Calculations on a sheet of ZrSSe (using the SnSSe cell parameters) with HSE03 yield an electron affinity of 5.01 eV.

Calculations on MnFeGa4O8 [F-43m, #216] (uniaxial strain ∥ [110]: -3.6%) with GGA-PBEsol (remark: not the ground state; doubtful) yield a density of states within about 0.4 eV of the Fermi level of 0.207 states/eV per atom and a spin polarisation near the Fermi level of -95.68 %.

Calculations on FeNiPBr [P3m1] with MACE-MPA-0 (machine-learned potential) yield a lowest optical phonon at the zone centre (negative if imaginary) of 45.66 cm⁻¹.

With DFT-LDA, we obtain for pyrite-type PdS2 [Pa-3, #205] a density of states within about 0.4 eV of the Fermi level of 0.549 states/eV per atom.

Calculations on TiSnO4 [P-3m1, #164] (at 2 GPa) with GGA-PBE yield a volume of 26.4 Å³/atom.

With MACE-MPA-0 (machine-learned potential), we obtain for MnFe2Ni5 [C222, #21] ((001) biaxial strain, ε = +1%) a volume of 11.6 Å³/atom.

With r²SCAN, we obtain for Ta3V [Cmmm, #65] (using the Ta3Nb cell parameters) a density of states within about 0.2 eV of the Fermi level of 1.458 states/eV per atom and a mean Fermi velocity of 3.835 10⁵ m/s.

Calculations on a sheet of SnO (+2.4% uniaxial strain along a shortest lattice vector) with HSEsol yield a theoretical band gap of 3.85 eV.

Calculations on InGaScAlO6 [Cm, #8] (uniaxial strain ∥ [010]: -1.5%) with GGA-PBEsol yield a theoretical band gap of 2.55 eV.

With revPBE, we obtain for Ti3GeO8 [P2] a mean electron mass of 1.60 m_e.

Calculations on Gd3RuIr [P63/m, #176] with PBE+U yield an energy of formation of -0.42 eV/atom.

Calculations on CoPtNi2Si4 [Pm] (-2% uniaxial strain along [001]) with SevenNet-l3i5 (machine-learned potential) yield a volume of 12.7 Å³/atom.

In the lab, WSSe (alloy, P63/mmc) shows an optical gap of 1.77 eV (1 layer, micro-photoluminescence peak). With HSE06@PBE, we obtain for 2H-WSSe a theoretical smallest direct gap of 2.288 eV.

Measurements on unstrained Rb2SnCl6 (Fm-3m) find a volume of 28.94 Å³/atom (diffraction). Calculations on vacancy-ordered double perovskite Rb2SnCl6 (uniaxial strain ∥ [110]: -3%) with MACE-MPA-0 (machine-learned potential) yield a volume of 31.1 Å³/atom.

With PBE+D3(BJ), we obtain for ordered GaTe0.25Se0.5S0.25 [R3m, #160] a theoretical band gap of 0.38 eV.

With vdW-DF2, we obtain for HfPI [P3m1, #156] a hole mass (harmonic mean over directions) of 1.095 m_e, a shear modulus (Hill average) of 15.11 GPa, a Young's modulus (Hill average) of 38.21 GPa, an elastic constant C11 of 89.91 GPa and an elastic constant C12 of 23.57 GPa.

Calculations on SrNbSbS6 [P312, #149] (uniaxial strain ∥ [0001]: +3%) with DFT-LDA yield a mean transverse strain of -0.612 %.

Calculations on B4N3As [P-6m2, #187] (using the B4N3P cell parameters) with DFT-LDA yield a theoretical band gap of 0.50 eV.

With GGA-PBE, we obtain for YPd3N2I2 [Cc] (-4.5% biaxial strain in the (001) plane, other dimensions held) a mean distance to the nearest neighbour of 2.183 Å, a shortest distance from Y to its first shell of neighbours of 2.205 Å and a longest distance from Y to its first shell of neighbours of 2.285 Å.

With r²SCAN, we obtain for VRh2Sn [I4/mmm, #139] ((001) biaxial strain, ε = -0.5%) a strain normal to the (001) plane of 0.533 %.

With PET-OMat-S (machine-learned potential), we obtain for ordered Ta0.5Nb0.5C [P-6m2, #187] ((0001) biaxial strain, ε = -2.4%) a volume of 11.3 Å³/atom.

Calculations on Ti4IrCu3 [P4/mmm, #123] with GGA-PBE (remark: doubtful: it includes the strain energy of another functional's geometry) yield an energy of formation of -0.26 eV/atom.

With rigid-ion Morse (force field), we obtain for ordered Mg0.5Zn0.5O [P-3m1, #164] (uniaxial strain ∥ [11-20]: +1.2%) a volume of 9.3 Å³/atom.

Calculations on Ge2Sc2Te5 [P-3m1, #164] with rev-vdW-DF2 yield an energy of formation of -0.80 eV/atom.